Calculated properties

Within optPBE-vdW, orthorhombic Ca3SnF2 [Cmcm, orthorhombic] (at 1 GPa) is found to have a strong-absorption edge at α = 10 × 10⁴ cm⁻¹ of 1.423 eV, an optical reflectivity at a wavelength of 589 nm of 42.61 %, a refractive index n (λ = 589 nm) of 2.811, an extinction coefficient k at 589 nm of 2.252, a refractive index n (λ = 193 nm) of 0.684 and an extinction coefficient k at 193 nm of 1.188.
Within r2SCAN, tetragonal BaPbIrGe2 [I4mm, tetragonal] is found to have a formation enthalpy of -0.5 eV atom⁻¹.
Within rVV10, CTe2 [P42/mnm] (at 2 GPa) (remark: doubtful) is found to have a hole conductivity effective mass (directional harmonic mean) of 0.381 m₀.
CuSiO3 [Pmma] was studied in r²SCAN+rVV10 (remark: not the ground state), where its magnetic moment equals 0.2 μB per atom.
monoclinic FePTe [P2_1/c, monoclinic] was studied in AM05 (remark: doubtful), where its hole conductivity effective mass (directional harmonic mean) equals 1.024 m₀.
rhombohedral SrBi2TiO6 [R3, rhombohedral] was studied in SevenNet-0 (machine-learned potential), where its formation enthalpy equals -2.1 eV atom⁻¹.
MgBe2Zn2S5 [R3m] (R3m order with 40% unlike pairs) was studied in HSE06, where its theoretical bandgap energy equals 4.0 eV.
Within HISS, C6H4S4 [P21/c] (at 4.5 GPa) is found to have a theoretical bandgap energy of 2.1 eV.
rhombohedral Ti2PtNiSi2 [R3m, rhombohedral] (+2.4% uniaxial strain along [11-20]) was studied in HSE06 (remark: doubtful: the result may have an error that comes from the set-up or the analysis), where its strong-absorption edge at α = 10 × 10⁴ cm⁻¹ equals 1.923 eV, its optical reflectivity at a wavelength of 589 nm equals 51.16 %, its refractive index n (λ = 589 nm) equals 5.789, its extinction coefficient k at 589 nm equals 1.147, its refractive index n (λ = 193 nm) equals 1.948 and its extinction coefficient k at 193 nm equals 2.184.
Within r2SCAN, BaCa3Pt6Cu2 [R3m] is found to have a formation enthalpy of -0.8 eV atom⁻¹.
Within r2SCAN, trigonal ordered Cd2SnS0.5Te2.5 [P3m1, trigonal] is found to have a lowest Γ-point phonon frequency excluding acoustic modes (imaginary reported as negative) of -37.75 cm-1.
Within r2SCAN, orthorhombic NiAg3O6 [Cmmm, orthorhombic] is found to have a theoretical bandgap energy of 0.0 eV.
Co5Cu4Ge2Sb [P3m1] was studied in OFR2 (remark: doubtful: it includes the strain energy of another functional's geometry), where its formation enthalpy equals 0.1 eV atom⁻¹.
Pt7Cu [Fm-3m] was studied in r2SCAN, where its average volume per atom equals 15 Å3/atom. As measured, it has a volume of 14.77 Å³/atom (diffraction).
Within B1WC, tetragonal ordered Cs0.6Na0.4Cl0.6I0.2Br0.2 [I-4m2, tetragonal] is found to have a theoretical bandgap energy of 4.5 eV.
Within MACE-MPA-0 (machine-learned potential), tetragonal TaCo4Al3 [P4/mmm, tetragonal] is found to have an arithmetic mean of the Voigt and Reuss shear moduli of 93.57 GPa, a Young's modulus (Voigt–Reuss–Hill average) of 241.9 GPa, a C11 of 299.2 GPa, a C12 of 130.8 GPa, a C13 of 147.6 GPa and a C33 of 298.5 GPa.
tetragonal Ir4Zn3Si [I4/mmm, tetragonal] was studied in vdW-DF-cx, where its DOS within ~0.2 eV of E_F equals 0.240 states/eV per atom.
Within SevenNet-0+D3(BJ) (machine-learned potential), monoclinic LiH4PCO3 [P2_1/c, monoclinic] is found to have an average volume per atom of 10 Å3/atom. In the lab, it shows a volume of 9.95 Å³/atom (85 K, diffraction).
Within PBEsol, hexagonal Mn4NiC2As [P-6m2, hexagonal] (-0.8% biaxial strain in the (11-20) plane) is found to have an ε_zz (z normal to the (11-20) plane) of 0.707 %.
hexagonal AgHF2 [P6_3/mmc, hexagonal] was studied in TASK, where its m_e* equals 0.65 m₀.
Within SevenNet-l3i5 (machine-learned potential), orthorhombic IrCuS4 [Cmmm, orthorhombic] (remark: without LO-TO splitting) is found to have a top zone-centre optical mode of 471 cm-1.
Within HSE06+D3, tetragonal CO2 [P4_2/mnm, tetragonal] (at 4 GPa) is found to have a lowest Γ-point phonon frequency excluding acoustic modes (imaginary reported as negative) of 134.7 cm-1.
Co3Ir2Si5 [C2/m] (+0.8% uniaxial strain along [100]) was studied in r2SCAN, where its theoretical bandgap energy equals 0.0 eV.
Within HSE06, tetragonal PtZn3 [I4/mmm, tetragonal] is found to have a bulk modulus K of 137 GPa.